compound & symmetry & system & theory & calculated smallest direct gap [eV] & measured \\
\hline
BiGaTeO6 & P312, trigonal & (11-20) facet, t_film = 5.2 Å & HSEsol+SOC & 3.685 & bulk BiGaTeO6 (P312): band gap = 3.49 eV (298 K, UV-vis diffuse reflectance) \\